At the DFT-PBE level, Al3 La2 O9 Sc1 [Cmmm] shows an atomic volume of 10.6 Å³ per atom.
According to DFT-PBE, SnSi3Ge4 [Amm2] (-2% biaxial strain in the (001) plane) (remark: without LO-TO splitting) has a highest optical phonon frequency at Γ of 392 1/cm.
According to DFT (LDA), rutile SnO2 has an atomic volume of 12.0 Å³ per atom. In experiments on it, the volume is 11.92 Å³/atom (diffraction).
At the DFT (LDA) level, As2 Ga3 P1 [Cc] (+1.5% isotropic strain within the (010) plane) shows an electron band mass of 0.04 m_0.
At the HSE06@PBE level, α-quartz SiO2 [P3_221] (-1.2% isotropic strain within the (10-10) plane) shows a calculated VBM–CBM gap of 7.49 eV. In the lab, unstrained SiO2 (quartz, P3121) shows a band gap of 9.0 eV (approximate).
According to DFT-PBEsol, PbSbS2Br [C2/m] has an electron band mass of 0.31 m_0.
At the MS2 level, Al1 Ga1 In1 P3 [Imm2] shows a calculated VBM–CBM gap of 1.85 eV.
At the DFT-PBE level, N2 Nb1 Ta1 [Pmm2] (+2% isotropic strain within the (001) plane) shows an atomic volume of 11.3 Å³ per atom.
According to DFT-PBEsol, Hf1 Nb2 O8 Zr1 [Pm] (remark: doubtful) has a DOS within ~0.4 eV of E_F of 0.422 states/eV per atom.
At the DFT-PBEsol level, Cu1 Mo2 Pt2 [I4mm] (keeping the Mo2Ag2Cu lattice) shows a DOS within ~0.2 eV of E_F of 0.652 states/eV per atom.
According to rSCAN, a 2D sheet of Sb4 Se3 Te3 (-1.5% in-plane biaxial strain) has an ionization potential of 5.13 eV.
At the MACE-MPA-0 (machine-learned potential) level, N5 Nb4 V1 [I4/mmm] shows a Hill-averaged shear modulus G_H of 88.85 GPa, a Young's modulus (Voigt–Reuss–Hill average) of 240.1 GPa, a stiffness matrix element C11 of 387.4 GPa, a stiffness matrix element C12 of 287.3 GPa, a stiffness matrix element C13 of 164.8 GPa and a stiffness matrix element C33 of 424.3 GPa.
At the vdW-DF2 level, O6 Pb2 Ti1 Zr1 [P4/mmm] (remark: doubtful: it includes the strain energy of another functional's geometry) shows a formation energy from the elements of -2.75 eV per atom.
According to PET-MAD-S 1.6 (machine-learned potential), Ge2C3 [R3m] has an atomic volume of 11.2 Å³ per atom.
At the LAK level, S2 Sb2 Te1 [I4/mmm] (remark: doubtful: it includes the strain energy of another functional's geometry) shows a formation energy from the elements of 0.07 eV per atom.
At the DFT (r2SCAN) level, Bi3 Na1 [Pm-3m] (remark: doubtful) shows an average Fermi velocity of 8.954 10⁵ m/s.